First-principles data

| compound | symmetry | case | method | remark | result | experimental value |
|---|---|---|---|---|---|---|
| MoHf3N4 | Pmn21, no. 31 | - | r2SCAN meta-GGA | - | average volume per atom 11.4 A^3/atom | - |
| Cu6Te2SSe3 | P3m1, no. 156 | - | MACE-MPA-0 (machine-learned potential) | - | highest Γ-point phonon frequency of the simulation cell 279.0 cm^-1 | - |
| ScYN2(010) surface | C2/m, no. 12 | 8.3 Å thick film | DFT (PBE) | - | surface energy per unit area 2.31 J m-2 | - |
| Zn2SiO4(010) surface | Pbam, no. 55 | 9.4 Å thick film | DFT (PBEsol) | - | average distance from each atom to its closest neighbor 1.832 Å; z_max − z_min of the slab's atomic positions 7.754 Å; minimum nearest-neighbour distance 1.749 Å | - |
| Cu4IBr3 | P-43m, no. 215 | neutral V_Cu, 32-atom supercell | DFT (PBEsol) | - | mean outward relaxation of the nearest neighbours around the defect -0.058 Å; max. displacement of host atoms 0.187 Å | - |
| NaLuSSe | I41md, no. 109 | neutral Na_Lu, 32-atom supercell | PBE+rVV10L | doubtful: the moment doesn't fit the electron count, so bands are partly filled on this k-mesh | total spin moment ms of the cell 0.846 Bohr magnetons; maximum site-projected spin moment 0.083 Bohr magnetons | - |
| Ga2InSb3 | I-4m2, no. 119 | neutral V_Ga, 30-atom host supercell, chemical potentials taken from the elemental phases | r2SCAN meta-GGA | doubtful: it includes the strain energy of another functional's geometry | defect formation enthalpy ΔHf 2.45 eV | - |
| Heusler SnTiRu2 | Fm-3m, no. 225 | - | PET-OMAD-S (machine-learned potential) | - | enthalpy of formation -0.60 eV per atom | - |
| AgLi2Sb | Cmcm, no. 63 | - | DFT (PBE) | - | GH 19.05 GPa; VRH Young's modulus 47.62 GPa | - |
| FePS3 | C2/m, no. 12 | Cl_S (site 1 of 2), 16.7% Cl-doped | rev-vdW-DF2 | - | total spin moment ms of the cell 7 Bohr magnetons; maximum site-projected spin moment 3.055 Bohr magnetons | - |
| TiHfCSi | Pmc21, no. 26 | B_C, 1 of 8 replaced | DFT (PBE) | - | DOS near EF (about ±0.4 eV) 0.362 states/eV per atom | - |
| LaB6(110) surface | Pm-3m, no. 221 | 11.7 Å thick film | r2SCAN meta-GGA | - | DOS near EF (about ±0.2 eV) 0.197 states/eV per atom | - |
| Al3GaIn3As7 | Cm, no. 8 | Ge_As (site 3 of 7), 1 of 21 replaced | PBE+D3(BJ) | - | calculated maximum bandgap in the neighbourhood of the Fermi energy 0.482 eV; calculated electronic gap between occupied and empty levels 0.000 eV | - |
| SnPb7Pt2 | Cm, no. 8 | Sb_Pb (site 5 of 5), 7.14% Sb-doped | DFT (PBEsol) | - | cell parameter a 9.505 Å; lattice constant b 9.356 Å; c 5.903 Å; ⟨d⟩ from the doped site to its 13 NNs 3.417 Å; change in average atomic volume -0.574 % | - |
| AlInPAs(11-20) surface | P3m1, no. 156 | 4.1 Å thick film | MACE-MPA-0 (machine-learned potential) | - | surface energy per unit area 0.43 J m-2 | - |
| MnFeNi2 | I-4m2 | (100) surface, 3.5 Å film | DFT (PBE) | not the ground state | net magnetization 2.09 μ_B/atom | - |
| 3R graphite (C) | - | - | DFT-LDA | - | average volume per atom 8.5 A^3/atom | volume = 8.74 Å³/atom (diffraction) |
| NiVF | R3m, no. 160 | - | DFT-LDA | - | DOS near EF (about ±0.2 eV) 1.013 states/eV per atom; mean Fermi velocity ⟨vF⟩ 2.437 10⁵ m/s | - |
| 4H-SiC | P63mc | - | HSE06@PBE | - | calculated bandgap energy 3.19 eV | band gap = 3.26 eV (4H, indirect) |
| BAl3N4 | Pm, no. 6 | - | HSE06@PBE | - | calculated bandgap energy 5.25 eV | - |
| LuY | R-3m | (10-10) surface, 4.0 Å film | DFT (PBE) | doubtful: it includes the strain energy of another functional's geometry | surface energy per unit area 1.14 J m-2 | - |
| CdI2-type HfSe2 | - | free-standing 2D crystal, 1L | DFT-LDA | - | conduction band minimum below the vacuum level 5.28 eV | - |
| Pt3SrBa2Sb3 | R32, no. 155 | Bi_Sb, 1 of 12 replaced | DFT (PBEsol) | - | cell parameter a 7.866 Å; c 14.18 Å; ⟨d⟩ from the doped site to its 3 NNs 2.720 Å; change in average atomic volume 0.418 % | - |
| NiCoB(010) surface | Ima2, no. 46 | 4.9 Å thick film | DFT (PBEsol) | - | DOS near EF (about ±0.2 eV) 1.047 states/eV per atom; spin polarization ratio near the Fermi energy -36.06 %; maximum site-projected spin moment 1.154 Bohr magnetons | - |